Calculations on V2O3 (vanadium oxide) in #166 (at 8 GPa) with PBE yield a mean atomic volume of 15.1 Å^3/atom. In the lab, V2O3 (R-3c) at ambient pressure shows a volume of 9.86 Å³/atom (diffraction).